r2SCAN meta-GGA predicts that ordered Fe$_{3}$Sn$_{0.5}$Si$_{0.5}$ (P4/mmm) has a largest atomic magnetic moment of 2.77 Bohr magnetons, a magnetisation μ$_{0M}$ of 1.74 T, an unsigned degree of spin polarisation at E$_{F}$ of 44 % and a FM stabilisation energy against the most favourable competing order of 43 meV per magnetic atom.
r²SCAN+rVV10 gives CrCuP$_{2}$Te$_{6}$ (C2) (remark: the magnetic order is undecided) a largest atomic magnetic moment of 3.03 Bohr magnetons, a magnetisation μ$_{0M}$ of 0.00 T and a FM stabilisation energy against the most favourable competing order of -1 meV per magnetic atom.
r²SCAN+rVV10 gives NbV2Te6 (C2/m) a largest atomic magnetic moment of 1.67 Bohr magnetons, a magnetisation μ$_{0M}$ of 0.00 T, an unsigned degree of spin polarisation at E$_{F}$ of 0.00 % and a FM stabilisation energy against the most favourable competing order of -15 meV per magnetic atom.
r2SCAN meta-GGA gives Cs6PdSn2 (R-3m) a largest atomic magnetic moment of 0.27 Bohr magnetons, a magnetisation μ$_{0M}$ of 0.00 T, an unsigned degree of spin polarisation at E$_{F}$ of 0.00 % and a FM stabilisation energy against the most favourable competing order of -55.8 meV per magnetic atom.
r2SCAN meta-GGA gives Sc5Ge2 (C2/c) (remark: the magnetic order is undecided) a largest atomic magnetic moment of 0.30 Bohr magnetons, a magnetisation μ$_{0M}$ of 0.00 T, an unsigned degree of spin polarisation at E$_{F}$ of 0.00 % and a FM stabilisation energy against the most favourable competing order of -3 meV per magnetic atom.
r²SCAN+rVV10 predicts that USbAs (P4/nmm) has a largest atomic magnetic moment of 2.08 Bohr magnetons, a magnetisation μ$_{0M}$ of 0.00 T, an unsigned degree of spin polarisation at E$_{F}$ of 0.00 % and a FM stabilisation energy against the most favourable competing order of -21 meV per magnetic atom.
r2SCAN meta-GGA predicts that VTa$_{2}$C$_{3}$ (P$\bar{3}$m1) has a largest atomic magnetic moment of 0.69 Bohr magnetons, a magnetisation μ$_{0M}$ of 0.00 T, an unsigned degree of spin polarisation at E$_{F}$ of 0.00 % and a FM stabilisation energy against the most favourable competing order of -26 meV per magnetic atom.
In the lab, Mo3Ni2O8 (P63mc) shows an ordered moment of 1.1 μB (hexagonal, polar honeycomb M2Mo3O8 type, single crystal, for Ni, 2 K, single-crystal neutron diffraction). r²SCAN+U predicts that Mo$_{3}$Ni$_{2}$O$_{8}$ (P6$_{3}$mc) (remark: the magnetic order is undecided) has a largest atomic magnetic moment of 1.70 Bohr magnetons, a magnetisation μ$_{0M}$ of 0.33 T and a FM stabilisation energy against the most favourable competing order of -1 meV per magnetic atom.